DFT results

| Crystal | Symmetry | Method | Result | expt. |
|---|---|---|---|---|
| Ag3Tl2KS3 | R-3c, no. 167 | HSE06 hybrid DFT | computed least direct gap 1.33 eV | - |
| K4S5 | Cm, no. 8 | HSEsol | computed least direct gap 2.68 eV; density 2.07 g/cm³; energy above competing phases 57 meV/atom | - |
| In2SrAsP | P-3m1, no. 164 | HSE06 hybrid DFT | computed least direct gap 0.64 eV | - |
| RbHSO3 | R3m | HSE06 hybrid DFT | computed least direct gap 7.89 eV | - |
| Cs2TiS3 | C2/m | HSE06 hybrid DFT | computed least direct gap 2.56 eV | - |
| MoFe4Ra3O12 | C2, no. 5 | r²SCAN+U | computed least direct gap 3.54 eV | - |
| MnLaPO | P4/nmm, no. 129 | HSE06 hybrid DFT | computed least direct gap 1.86 eV; density 5.38 g/cm³ | band gap 1.0 eV (295 K, infrared transmission) |
| Sr2MgWO6 | P21/c | r2SCAN meta-GGA | computed least direct gap 3.47 eV | Sr2MgWO6 (I4/m): band gap 3.6 eV (powder, diffuse reflectance) |
| lithium magnesium orthosilicate (Li2MgSiO4) | Pmn21, no. 31 | HSE06 hybrid DFT | computed least direct gap 6.84 eV | - |
| PbPdF6 | R-3m | HSE06 hybrid DFT | computed least direct gap 4.02 eV; density 6.46 g/cm³ | - |
| HgBiO2I | Cmcm, no. 63 | r²SCAN+rVV10 | computed least direct gap 1.14 eV | - |
| tellurium chloride pentafluoride (TeClF5) | P-1, no. 2 | r²SCAN+D4 | computed least direct gap 3.66 eV | - |